crystal	symmetry	case	functional	V/N [Å³/atom]	lab value
LaYGa2O6	#123	-	PBEsol	11.2	-
NiAl2	#12	-2.25% biaxial strain in the (001) plane	EAM (force field)	12.8	-
MnP-type ZrTe	-	-	PBE	24.6	volume 24.20 Å³/atom (293 K, diffraction)
V6PtPd	Pm-3	-0.75% biaxial strain in the (001) plane	PBEsol	13.3	-
HgTiO2Cl2	#25	-	MACE-MPA-0+D3(BJ) (machine-learned potential)	18.8	-
CaHfAg2Sn4	#123	-	PBEsol	21.9	-
tetragonal Rb2KScF6	-	-	SevenNet-l3i5 (machine-learned potential)	19.1	volume 18.27 Å³/atom (240 K, diffraction)
MgS	#186	-	PBEsol+D3	22.5	MgS (Fm-3m): volume 17.61 Å³/atom (diffraction)